Simulation summary

Within PBE+U, CuCoW$_2$O$_8$ (C2/c) is found to have a net spin moment of 0.00 μ_B/atom.
scandium orthotantalate (Cmc2$_1$) was studied in DFT (PBEsol), where its average volume per atom equals 12.7 Å³ per atom.
TlGaS2 (I4/mcm) was studied in r2SCAN meta-GGA (remark: doubtful), where its hole conductivity effective mass (directional harmonic mean) equals 0.762 m_e.
Within PBE+D3(BJ), calcium carbonate (Pnma) (+1% biaxial strain in the (010) plane) (remark: doubtful) is found to have a hole conductivity effective mass (directional harmonic mean) of 2.927 m_e.
ZrHfSi2 (Pmmn) was studied in DFT (PBEsol), where its heat of formation equals -0.59 eV atom⁻¹.
chalcopyrite lithium selenogallate was studied in DFT (PBE), where its bulk modulus K equals 36 GPa.
PbGeO$_2$ (Cm) was studied in rSCAN, where its theoretical minimum direct band gap equals 1.766 eV.
Within PET-OMAD-S (machine-learned potential), LuInN$_2$ (P3m1) is found to have a bulk modulus K of 114 GPa.
Within DFT (PBEsol), ordered Cd$_{0.25}$Zn$_{0.75}$Se (P$\bar{4}$3m) (on the lattice of CdZn3S4) is found to have a theoretical VBM–CBM gap of 1.50 eV. In experiments on Cd0.25Zn0.75Se (alloy, F-43m), the band gap is 2.46 eV (film, 15 K, photoluminescence).
Na2Li3CrF8 (R-3m) was studied in r2SCAN meta-GGA, where its largest local spin magnetic moment μ$_{spin}$ equals 2.870 μ_B.
Within r2SCAN meta-GGA, MgNi$_4$S$_6$ (R$\bar{3}$) (-1.5% uniaxial strain along [0001]) is found to have a density of states N(E) averaged over approximately E$_F$ ± 0.4 eV of 0.577 states/eV per atom, an energy relative to the unstrained structure of 1.433 meV atom⁻¹ and a uniaxial stress σ (positive in tension) of -1.947 GPa.
Within rSCAN, δ-tungsten mononitride is found to have a density of states N(E) averaged over approximately E$_F$ ± 0.2 eV of 0.495 states/eV per atom and an average v$_F$ of 7.280 10⁵ m/s.
spinel trisilicon tetranitride was studied in DFT (PBEsol), where its average volume per atom equals 8.3 Å³ per atom. As measured, Si3N4 (P63/m) has a volume of 10.40 Å³/atom (295 K, diffraction).
InGa$_2$P$_3$ (P3m1) (-3% uniaxial strain along [0001], other dimensions held) was studied in DFT (PBEsol), where its energy relative to the unstrained structure equals 10.04 meV atom⁻¹ and its uniaxial stress σ (positive in tension) equals -4.999 GPa.
FePtPdNi (Pmm2) was studied in MACE-MPA-0 (machine-learned potential), where its lowest optical-branch frequency at the BZ center (negative for an imaginary mode) equals 73.00 cm^-1.
Cu$_2$PtNiAl$_4$ (P4/mmm) was studied in DFT (PBEsol), where its average volume per atom equals 13.0 Å³ per atom.